Calculated properties

| Crystal | Symmetry | Case | Theory | Remark | Result | lab value |
|---|---|---|---|---|---|---|
| CaTiPd$_2$Bi$_2$ | I$\bar{4}$2d | (105) face | DFT (r2SCAN) | - | surface formation energy 1.02 J m-2 | - |
| rock-salt magnesium telluride | - | (311) face | DFT (r2SCAN) | perhaps lowered by a distortion | surface formation energy 0.39 J m-2 | - |
| NaMnInF$_6$ | P4$_2$nm | (111) face | r2SCAN+U | may be polar | surface formation energy 0.68 J m-2 | - |
| AlRhO3 | R3m | - | r2SCAN, quasi-harmonic to first order | - | mean linear thermal expansion coefficient at 300 K from r2SCAN 4.7 ppm/°C; r²SCAN mean coefficient of linear thermal expansion (CLTE) between 300 and 1000 K 6.5 ppm/°C; mode-averaged Grüneisen parameter at 300 K calculated with the r²SCAN functional 1.20; isochoric temperature derivative of pressure at 300 K from r2SCAN 3.35 MPa/K | - |
| Cs$_2$CdGeTe$_4$ | Pca2$_1$ | (201) face | r2SCAN+rVV10 | perhaps lowered by a distortion | surface formation energy 0.34 J m-2 | - |
| KZnAs | P6$_3$/mmc | (11$\bar{2}$3) face | r2SCAN+rVV10 | - | surface formation energy 0.62 J m-2 | - |
| V$_6$GaAs | P4/mmm | - | r2SCAN+rVV10 | - | ρ$_{calc}$ 6.92 g cm⁻³; formation energy with respect to competing phases 172 meV atom⁻¹; E$_{coh}$ per atom 4.69 eV atom⁻¹; N(E$_F$) 0.89 per eV per atom | - |
| hexagonal hafnium diboride | - | - | DFT (r2SCAN) | - | magnetic moment 0.00 μ_B/atom | - |
| Ca2Ge3O8 | C2/m | temperature: 300 | DFT (r2SCAN) | - | lattice thermal conductivity along the most conductive direction at 300 K (BTE, r2SCAN) 10.15 W m⁻¹ K⁻¹; isotope-pure κ$_{ph}$ at T = 300 K, averaged over directions (BTE, r2SCAN) 7.66 W m⁻¹ K⁻¹; Γ$_{4ph}$/Γ$_{total}$ of heat-carrying phonons at 300 K (r2SCAN, BTE) 6.0 %; thermal-conductivity-weighted median phonon mean free path at 300 K from r2SCAN BTE calculations 42.1 nm; κ$_L$ along a at 300 K (BTE, r2SCAN) 7.36 W m⁻¹ K⁻¹; κ$_L$ along b at 300 K (r2SCAN, phonon BTE) 5.96 W m⁻¹ K⁻¹ | - |
| Pb$_4$Lu$_2$O$_7$ | P2$_1$ | - | DFT (r2SCAN) | - | magnetic moment 0.00 μ_B/atom | - |
| BeInAsTe | R3m | - | hybrid DFT (HSE06) | - | calculated direct gap E$_g$^dir 0.60 eV | - |
| RhGa$_3$ | P4$_2$/mnm | - | DFT (r2SCAN) | - | formation energy per atom -0.43 eV atom⁻¹ | formation enthalpy -179.6 kJ/mol (powder, high-temperature direct synthesis calorimetry) |
| Cu3Be | P4/mmm | - | DFT (r2SCAN) | - | net transport spin polarization along the majority-spin direction 0.00 %; min. plasma freq. over all directions 8.45 eV; maximum plasma frequency over all directions 8.48 eV; ρ × λ 7.2 10⁻¹⁶ Ω m²; minimum ρλ over the transport axes 7.0 10⁻¹⁶ Ω m²; product of bulk resistivity and mean free path along the least favourable axis 7.7 10⁻¹⁶ Ω m² | - |
| Ba$_2$Y$_9$P$_8$ | R$\bar{3}$m | - | r2SCAN+rVV10 | the magnetic order is undecided | magnetic moment 0.03 μ_B/atom | - |
| Co3BeSi4 | R3m | - | anisotropic Eliashberg theory in r2SCAN | - | r2SCAN superconducting critical temperature from the anisotropic Eliashberg equations 4.9 K | - |
| TiTaRe$_2$ | Fm$\bar{3}$m | - | DFT (r2SCAN) | - | formation energy per atom -0.51 eV atom⁻¹ | - |